DFT results

WVO4 (Cmmm) (-0.5% biaxial strain in the (010) plane) was studied in DFT (PBE), where its longest distance from O to its first shell of neighbours equals 2.025 Å and its strain normal to the (010) plane equals 0.189 %.
SbTe4 (P4/mcc) (-1.5% biaxial strain in the (001) plane) was studied in revPBE (remark: doubtful), where its density of states within about 0.2 eV of the Fermi level equals 0.303 states/eV per atom.
zirconium titanate (ZrTiO4) (Pmn21) was studied in r2SCAN meta-GGA, where its mean electron mass equals 1.01 electron masses.
Within DFT-LDA, LaYO3 (P-3m1) is found to have a mean electron mass of 1.05 electron masses.
PbGe5C2 (P3m1) was studied in r2SCAN meta-GGA, where its density of states within about 0.4 eV of the Fermi level equals 0.169 states/eV per atom.
A 2D sheet of aluminum telluride (Al2Te3) was studied in PBE+D4, where its work function equals 5.31 eV.
Within DFT (PBE), Li2TaNbO6 (R3) (-1.2% biaxial strain in the (0001) plane) is found to have a volume of 10.6 Å³ per atom.
Within DFT-LDA, MgHf2O5 (Cmcm) (at 7.5 GPa) is found to have a computed band gap of 4.86 eV.
MgCd4Se2Te3 (I-4m2) (-1.5% uniaxial strain along [110]) was studied in DFT (PBEsol), where its volume equals 31.1 Å³ per atom.
Al7As4Sb3 (R3m) (+1% biaxial strain in the (0001) plane) was studied in PET-OMAD-S (machine-learned potential), where its energy relative to the unstrained cell equals 1.819 meV/atom and its mean in-plane stress, positive in tension equals 1.142 GPa.
TaPtAs2Cl2 (Pm) was studied in PBE+D3(BJ), where its density of states within about 0.2 eV of the Fermi level equals 0.287 states/eV per atom.
Pt10Tl2AsP (Pmmm) (-2.4% uniaxial strain along [100], other dimensions held) was studied in DFT (PBEsol), where its mean distance to the nearest neighbour equals 2.527 Å, its shortest distance from Pt to its first shell of neighbours equals 2.399 Å and its longest distance from Pt to its first shell of neighbours equals 2.941 Å.
Pb2TiHfO6 (Pmm2) was studied in optB88-vdW (remark: doubtful), where its hole mass (harmonic mean over directions) equals 0.534 m_e.
Nb4S5Se3 (P3m1) (+3% biaxial strain in the (0001) plane) was studied in r2SCAN meta-GGA, where its computed band gap equals 0.00 eV.
Within r2SCAN meta-GGA, orthorhombic chromium monoboride (-2% uniaxial strain along [010]) is found to have a lattice constant a of 2.921 Å, a lattice constant b of 7.638 Å, a lattice constant c of 2.911 Å, a density of 6.423 g/cm³, a mean distance to the nearest neighbour of 1.958 Å and a shortest distance from B to its first shell of neighbours of 1.766 Å. In the lab, CrB (Cmcm) shows a = 2.967, b = 7.868, c = 2.931 Å (Guinier-Hägg X-ray diffraction, on the paper's own axes). In the lab, unstrained CrB (orthorhombic, Cmcm) shows a density of 6.17 g/cm³.
Within DFT-LDA, ilmenite-type LiNbO3 (R-3) (remark: doubtful) is found to have a mean electron mass of 2.29 electron masses.
AgInAsCl (I212121) (+1% biaxial strain in the (001) plane) was studied in PET-OMat-S (machine-learned potential), where its energy relative to the unstrained cell equals 0.781 meV/atom and its mean in-plane stress, positive in tension equals 0.431 GPa.
cubic potassium tantalate was studied in DFT-LDA (remark: without LO-TO splitting), where its top optical phonon equals 564 cm⁻¹. As measured, it has a highest zone-centre phonon of 838 cm⁻¹ (cubic perovskite, 232 K, infrared reflectance).
Within r2SCAN meta-GGA, NaYIr5Ag5 (Cmm2) is found to have a density of states within about 0.4 eV of the Fermi level of 0.573 states/eV per atom.
Within DFT-LDA, BaCaSn2O6 (P4/mmm) is found to have a shear modulus (Hill average) of 91.42 GPa, a Young's modulus (Hill average) of 232.4 GPa, an elastic constant C11 of 319.7 GPa, an elastic constant C12 of 100.5 GPa, an elastic constant C13 of 89.48 GPa and an elastic constant C33 of 326.9 GPa.
Within r2SCAN meta-GGA, ThGa2 (P6/mmm) (+0.75% biaxial strain in the (0001) plane) (remark: without LO-TO splitting) is found to have a top optical phonon of 256 cm⁻¹.
Within HSE06+D3(BJ), β-tellurium trioxide (+2.25% shear strain between [0001] and [11-20]) is found to have a computed smallest direct gap of 2.771 eV.
Y2ScInN4 (Cm) (+2% biaxial strain in the (001) plane) was studied in DFT (PBEsol), where its computed band gap equals 0.95 eV.
Within r2SCAN meta-GGA, Cu6Ti2CrF18 (P-3m1) is found to have a largest spin moment on one atom of 2.900 μB.